Calculated properties

magnesium heptaboride [C2/m], point defect P<sub>B</sub> (site 1 of 5), 1 in 56 by r2SCAN+D3(BJ)-ATM → calculated widest gap near the Fermi level 0.839 eV, calculated gap between filled and empty levels 0.265 eV; vs measured: undoped MgB7 (Imma): band gap = 1.9 eV (single crystal, UV-vis spectroscopy)
Ge<sub>11</sub>Si [P31m] by HSE06 → calculated widest gap near the Fermi level 0.638 eV, calculated gap between filled and empty levels 0.638 eV